SnSiO4 (P-421m), on the lattice of SnGeO4; PET-MAD-S 1.6+D3(BJ) (machine-learned potential); Hill shear modulus: 113.8 GPa; Hill-averaged Young's modulus: 273.0 GPa; C<sub>11</sub>: 219.8 GPa; C<sub>12</sub>: 65.26 GPa; C<sub>13</sub>: 113.6 GPa; C<sub>33</sub>: 440.3 GPa
δ-TiH2 (Fm-3m); PBE; density of states within about 0.2 eV of the Fermi energy: 0.585 states/eV per atom; Fermi-surface average of v<sub>F</sub>: 1.892 10⁵ m/s
AgMgBO3 (P63/mmc); r2SCAN+rVV10; calculated band-gap energy: 1.22 eV
cubic OSSn (P2<sub>1</sub>3, No. 198); PBE; calculated band-gap energy: 0.00 eV
cubic N<sub>4</sub>Sn<sub>3</sub> (I-43d, No. 220); MACE-MPA-0 (machine-learned potential); Hill shear modulus: 39.65 GPa; Hill-averaged Young's modulus: 106.3 GPa; C<sub>11</sub>: 136.1 GPa; C<sub>12</sub>: 98.93 GPa; C<sub>44</sub>: 65.49 GPa; ν<sub>VRH</sub>: 0.341 [experimental value: N4Sn3 (γ, spinel, Fd-3m): shear modulus = 64 GPa (nanoindentation)]
trigonal AlO<sub>3</sub>Sc (P3m1, No. 156); r2SCAN; m<sub>e</sub>*: 0.47 mₑ
orthorhombic C<sub>2</sub>Ge<sub>2</sub>Si<sub>3</sub>Sn (Amm2, No. 38), at 3 GPa; PBEsol; volume: 15.9 Å^3/atom
Na3Li2CrO4 (Pmn21); r2SCAN; maximum local spin moment: 2.760 μ_B
ITl, two-dimensional (2D) nanosheet, +3% biaxial strain in its plane; PBE; electron affinity (EA): 2.68 eV
tetragonal AsGaInP (P-4m2, No. 115), -1.2% biaxial strain in the (110) plane; GFN1-xTB (tight binding); lowest q = 0 optical phonon frequency ν<sub>opt</sub> (minus sign if imaginary): 35.81 cm-1
trigonal Se<sub>6</sub>Sn<sub>2</sub>Ta (P-3m1, No. 164); PBE+D3(BJ); cell parameter a: 3.709 Å; c: 18.20 Å; crystal density: 6.831 g/cm3; average nearest-neighbour interatomic distance: 2.679 Å
GeSiAs2Cl2 (Pmm2); r2SCAN+D3(BJ) (remark: doubtful); density of states within about 0.2 eV of the Fermi energy: 0.351 states/eV per atom
monoclinic BN<sub>2</sub>Sc (Cm, No. 8); rev-vdW-DF2 (remark: doubtful); harmonic mean of the directional hole effective masses: 0.917 mₑ
Al6P5N (P31m), +2.4% biaxial strain in the (0001) plane, other dimensions held; LAK; E(ε) − E(0): 16.26 meV per atom; ⟨σ<sub>∥</sub>⟩ (tension positive): 5.617 GPa
monoclinic HgMnTe<sub>2</sub> (Cm, No. 8); r2SCAN; formation energy: -0.39 eV per atom
NaBaIn2GaP4 (P-42m); PBE; cell parameter a: 6.504 Å; c: 6.090 Å; crystal density: 3.762 g/cm3; average nearest-neighbour interatomic distance: 2.646 Å; shortest bond length from Na to its first coordination sphere: 2.571 Å; longest Na–neighbour distance in the first coordination sphere: 2.571 Å
1T-Cl<sub>2</sub>Fe (P-3m1, No. 164), on the lattice of FeBr2; rev-vdW-DF2; average nearest-neighbour interatomic distance: 2.505 Å; ⟨d⟩ from the Cl site to its 3 NNs: 2.505 Å
L10 AuCu (P4/mmm), +1% biaxial strain in the (001) plane; rev-vdW-DF2; density of states within about 0.2 eV of the Fermi energy: 0.306 states/eV per atom; ⟨σ<sub>∥</sub>⟩ (tension positive): 1.096 GPa
TaNS (C2/m); SCAN; m<sub>e</sub>*: 1.25 mₑ
monoclinic Cd<sub>2</sub>S<sub>3</sub>Te<sub>3</sub>Zn<sub>4</sub> (Cm, No. 8), +2% biaxial strain in the (001) plane; Stillinger-Weber (force field); volume: 26.0 Å^3/atom
orthorhombic CoO<sub>4</sub>SrY (Cmcm, No. 63), Amm2 order with 78% unlike pairs; vdW-DF-cx; magnetic moment: 0.06 μ_B/atom
SnS, sheet, -1.5% biaxial strain in its plane; r2SCAN (remark: doubtful: it relaxed to a cell whose proportions differ from the given one's by over 8%); lowest q = 0 optical phonon frequency ν<sub>opt</sub> (minus sign if imaginary): 64.10 cm-1
trigonal Cd<sub>3</sub>SSe<sub>2</sub> (P3m1, No. 156); Stillinger-Weber (force field); volume: 26.7 Å^3/atom
tetragonal HfO<sub>4</sub>Ti (P4/mmm, No. 123); GLLB-SC; m<sub>e</sub>*: 2.20 mₑ
cubic BrNa (Pm-3m, No. 221); PBE; cell parameter a: 3.733 Å; crystal density: 3.285 g/cm3; average nearest-neighbour interatomic distance: 3.233 Å; minimum nearest-neighbour distance for Na: 3.233 Å [experimental value: BrNa (cubic, Fm-3m): density = 3.21 g/cm³ (293 K)]
tetragonal Al<sub>4</sub>Ni<sub>15</sub>V (P4/mmm, No. 123); PBE; formation energy: -0.41 eV per atom
tetragonal CoGa<sub>3</sub> (P4<sub>2</sub>/mnm, No. 136), -1.5% uniaxial strain along [001], other dimensions held; PBE; E(ε) − E(0): 1.480 meV per atom; uniaxial stress (tension positive): -2.176 GPa
K6MnTe4 (P63mc), spins alternating (0001) planes; PBE (remark: doubtful: it includes the strain energy of another functional's geometry); energy relative to the FM-initialized state: -3.03 meV per Mn atom
tetragonal AsGa<sub>2</sub>P (P-4m2, No. 115), -0.5% biaxial strain in the (100) plane; GW (G₀W₀@PBE); calculated band-gap energy: 1.78 eV [experimental value: unstrained AsGa2P (alloy, F-43m): band gap = 2.0 eV (300 K)]
trigonal S<sub>3</sub>SeSn<sub>2</sub> (P3m1, No. 156), -1.2% biaxial strain in the (0001) plane; PBE+D3(BJ); m<sub>e</sub>*: 0.33 mₑ
tetragonal O<sub>3</sub>W (P4/nmm, No. 129), +0.75% uniaxial strain along [001]; PBEsol; lowest q = 0 optical phonon frequency ν<sub>opt</sub> (minus sign if imaginary): -143.1 cm-1
monoclinic AlGaO<sub>3</sub> (Cm, No. 8); PBE (remark: doubtful); harmonic mean of the directional hole effective masses: 4.080 mₑ